## Y2H2SeS3 [No. 6], +1.5% strain along [010], no Poisson relaxation
rVV10 results
remark: without LO-TO splitting
highest phonon wavenumber at q = 0 (without LO–TO splitting): 2537 1/cm

## w-BN [No. 186], [1-100]–[11-20] shear strain: +2.25%
HSE06 hybrid DFT results
remark: without LO-TO splitting
highest phonon wavenumber at q = 0 (without LO–TO splitting): 1157 1/cm
lab value: unstrained BN (hexagonal, AA' stacking, P63/mmc): highest zone-centre phonon = 1367 cm⁻¹ (infrared spectroscopy)

## Nb4Rh4Ga2BiSb [I-4], on the lattice of Nb4Co4Ga2BiSb
DFT (PBEsol) results
remark: without LO-TO splitting
highest phonon wavenumber at q = 0 (without LO–TO splitting): 319 1/cm

## γ-TiAl [P4/mmm]
WC results
remark: without LO-TO splitting
highest phonon wavenumber at q = 0 (without LO–TO splitting): 311 1/cm

## Zr3N4 [No. 166], -1.6% (0001) biaxial strain
r2SCAN meta-GGA results
remark: without LO-TO splitting
highest phonon wavenumber at q = 0 (without LO–TO splitting): 709 1/cm

## rhombohedral Se [No. 148]
rVV10 results
remark: without LO-TO splitting
highest phonon wavenumber at q = 0 (without LO–TO splitting): 204 1/cm
lab value: Se (P3221): highest zone-centre phonon = 237 cm⁻¹ (Raman-active A1 mode)

## NiCdGa [No. 38]
r2SCAN meta-GGA results
remark: without LO-TO splitting
highest phonon wavenumber at q = 0 (without LO–TO splitting): 276 1/cm

## MnCo2AuN [No. 123]
DFT (PBEsol) results
remark: doubtful: two programs disagree under PBEsol; without LO-TO splitting
highest phonon wavenumber at q = 0 (without LO–TO splitting): 567 1/cm

## Ba2Sc2O5 [No. 123], at a pressure of 9 GPa
r2SCAN meta-GGA results
remark: without LO-TO splitting
highest phonon wavenumber at q = 0 (without LO–TO splitting): 799 1/cm

## Sn6S2SeTe3 [C2/m]
DFT (PBEsol) results
remark: without LO-TO splitting
highest phonon wavenumber at q = 0 (without LO–TO splitting): 152 1/cm

## NbNi4 [No. 87]
r2SCAN meta-GGA results
remark: without LO-TO splitting
highest phonon wavenumber at q = 0 (without LO–TO splitting): 245 1/cm

## TaAlCu4 [No. 216]
HISS results
remark: without LO-TO splitting
highest phonon wavenumber at q = 0 (without LO–TO splitting): 364 1/cm

## Na2HgSiS4 [No. 121], uniaxial strain ∥ [110]: -1.5%
HSE06 hybrid DFT results
remark: without LO-TO splitting
highest phonon wavenumber at q = 0 (without LO–TO splitting): 540 1/cm

## Co2PdPt5 [No. 139], uniaxial strain ∥ [001]: -1.2%
r2SCAN meta-GGA results
remark: without LO-TO splitting
highest phonon wavenumber at q = 0 (without LO–TO splitting): 240 1/cm

## Al [No. 191]
r2SCAN meta-GGA results
remark: without LO-TO splitting
highest phonon wavenumber at q = 0 (without LO–TO splitting): 343 1/cm

## RbPbI3 [No. 140]
PET-OMat-S (machine-learned potential) results
remark: without LO-TO splitting
highest phonon wavenumber at q = 0 (without LO–TO splitting): 110 1/cm

## BeZn2CdS4 [No. 111]
PET-OMAD-S+D3(BJ) (machine-learned potential) results
remark: without LO-TO splitting
highest phonon wavenumber at q = 0 (without LO–TO splitting): 523 1/cm

## Bi2LuO4F [No. 12]
SevenNet-l3i5 (machine-learned potential) results
remark: without LO-TO splitting
highest phonon wavenumber at q = 0 (without LO–TO splitting): 517 1/cm

## InGa2BP4 [No. 160], +0.5% (0001) biaxial strain
DFT (PBEsol) results
remark: without LO-TO splitting
highest phonon wavenumber at q = 0 (without LO–TO splitting): 708 1/cm

## LaSc2NC2 [No. 164]
DFT (PBEsol) results
remark: without LO-TO splitting
highest phonon wavenumber at q = 0 (without LO–TO splitting): 494 1/cm

## Fe2CuAl3 [No. 123], uniaxial strain ∥ [110]: -0.75%
PET-OMat-S (machine-learned potential) results
remark: without LO-TO splitting
highest phonon wavenumber at q = 0 (without LO–TO splitting): 355 1/cm

## CaCu3B [P4mm], on the lattice of CaPd3B
DFT (PBEsol) results
remark: without LO-TO splitting
highest phonon wavenumber at q = 0 (without LO–TO splitting): 452 1/cm

## Rb2VCl3F [No. 71], uniaxial strain ∥ [001]: +1.6%
CHGNet 0.3.0 (machine-learned potential) results
remark: not the ground state; without LO-TO splitting
highest phonon wavenumber at q = 0 (without LO–TO splitting): 322 1/cm

## BiTaO4 [I41/a]
DFT (PBEsol) results
remark: without LO-TO splitting
highest phonon wavenumber at q = 0 (without LO–TO splitting): 789 1/cm

## YbCo2 [No. 227], +1% (001) biaxial strain
r2SCAN meta-GGA results
remark: without LO-TO splitting
highest phonon wavenumber at q = 0 (without LO–TO splitting): 264 1/cm

## V2TaNbN4 [No. 156]
SevenNet-l3i5 (machine-learned potential) results
remark: without LO-TO splitting
highest phonon wavenumber at q = 0 (without LO–TO splitting): 628 1/cm

## Hf4PtPd [P4/mmm], -2.4% uniaxial strain along [001]
DFT (PBEsol) results
remark: without LO-TO splitting
highest phonon wavenumber at q = 0 (without LO–TO splitting): 180 1/cm

## PdSbAs [Pmn21]
optB88-vdW results
remark: without LO-TO splitting
highest phonon wavenumber at q = 0 (without LO–TO splitting): 211 1/cm

## MgZrIrRh [No. 216], at the lattice parameters of MgTiIrRh
DFT (PBEsol) results
remark: without LO-TO splitting
highest phonon wavenumber at q = 0 (without LO–TO splitting): 357 1/cm

## Bi2Sb2S3Te3 [No. 166]
rVV10 results
remark: without LO-TO splitting
highest phonon wavenumber at q = 0 (without LO–TO splitting): 227 1/cm

## CaPtGe [No. 44], at a pressure of 3 GPa
r2SCAN meta-GGA results
remark: without LO-TO splitting
highest phonon wavenumber at q = 0 (without LO–TO splitting): 247 1/cm

## Ta2CO [No. 123], at the lattice parameters of Zr2CO
DFT (PBEsol) results
remark: without LO-TO splitting
highest phonon wavenumber at q = 0 (without LO–TO splitting): 421 1/cm